{"compound": "PdGa", "space_group": "Pm-3m", "measured": "PdGa (P213): volume = 14.68 Å³/atom (295 K, diffraction)", "method": "HSE06", "volume [Å³/atom]": 14.7}
{"compound": "ordered Mo1.5W0.5N", "space_group": "Pmm2, no. 25", "system": "[001] axis strained uniaxially by +2%", "method": "PET-OMat-S (machine-learned potential)", "volume [Å³/atom]": 12.2}
{"compound": "SnZr2S3Se3", "space_group": "P3m1, no. 156", "method": "r2SCAN+D3(BJ)", "volume [Å³/atom]": 24.3}
{"compound": "TiV2Ru", "space_group": "F-43m, no. 216", "method": "vdW-DF-cx", "volume [Å³/atom]": 13.6}
{"compound": "TaV3Rh4", "space_group": "I4/mmm", "method": "HSE06", "volume [Å³/atom]": 13.8}
{"compound": "Mo10AlSn", "space_group": "C2/m, no. 12", "method": "PBEsol", "volume [Å³/atom]": 15.6}
{"compound": "HfZrCS", "space_group": "R3m", "method": "HSEsol+SOC", "volume [Å³/atom]": 14.7}
{"compound": "aluminum sulfide", "space_group": "C2/m, no. 12", "method": "r2SCAN-L", "volume [Å³/atom]": 18.6}
{"compound": "YScIn2N4", "space_group": "C2/m, no. 12", "system": "-2.4% biaxial strain parallel to (001)", "method": "MACE-MPA-0 (machine-learned potential)", "volume [Å³/atom]": 12.8}
{"compound": "Ti4AgInN2", "space_group": "P-6m2, no. 187", "method": "r2SCAN", "volume [Å³/atom]": 13.9}
{"compound": "Cs4Br2IClF4", "space_group": "Amm2, no. 38", "method": "LDA", "volume [Å³/atom]": 27.1}
{"compound": "MgTiN2", "space_group": "R-3m, no. 166", "method": "SCAN", "volume [Å³/atom]": 9.7}
{"compound": "wurtzite InAs", "space_group": "P63mc", "system": "+1.6% uniaxial strain along [0001]", "measured": "unstrained InAs (F-43m): volume = 27.79 Å³/atom (diffraction)", "method": "GFN1-xTB (tight binding)", "volume [Å³/atom]": 28.3}
{"compound": "Ti6GaSn2", "space_group": "P-62m, no. 189", "method": "r2SCAN", "volume [Å³/atom]": 18.2}
{"compound": "indium", "space_group": "Cmcm, no. 63", "measured": "In (I4/mmm): volume = 26.02 Å³/atom (diffraction)", "method": "AM05", "volume [Å³/atom]": 25.8}
{"compound": "Sc2TiZn", "space_group": "P4/mmm", "method": "PET-MAD-S 1.6 (machine-learned potential)", "volume [Å³/atom]": 19.7}
{"compound": "In4NP2As", "space_group": "P3m1, no. 156", "method": "TM", "volume [Å³/atom]": 23.4}
{"compound": "V4GaSnC2", "space_group": "P-6m2, no. 187", "method": "AM05", "volume [Å³/atom]": 12.4}
{"compound": "BaCo2F6", "space_group": "P-31m, no. 162", "system": "[11-20] axis strained uniaxially by +2.4%", "method": "PBEsol", "volume [Å³/atom]": 15.3}
{"compound": "HfZr2MoN4", "space_group": "Pmmm, no. 47", "method": "PBEsol", "volume [Å³/atom]": 11.2}
{"compound": "ZnNiO2", "space_group": "Pmmm, no. 47", "method": "N12", "volume [Å³/atom]": 9.1}
{"compound": "Ag2CdGeTe2Se2", "space_group": "C2", "system": "-0.75% biaxial strain in the (100) plane", "method": "r2SCAN", "volume [Å³/atom]": 29.0}
{"compound": "Rh2CuSi2", "space_group": "P4/mbm, no. 127", "method": "r2SCAN+rVV10", "volume [Å³/atom]": 13.0}
{"compound": "Ru4NiPdAl4", "space_group": "Amm2, no. 38", "system": "[001] axis strained uniaxially by -1%", "method": "r2SCAN", "volume [Å³/atom]": 13.2}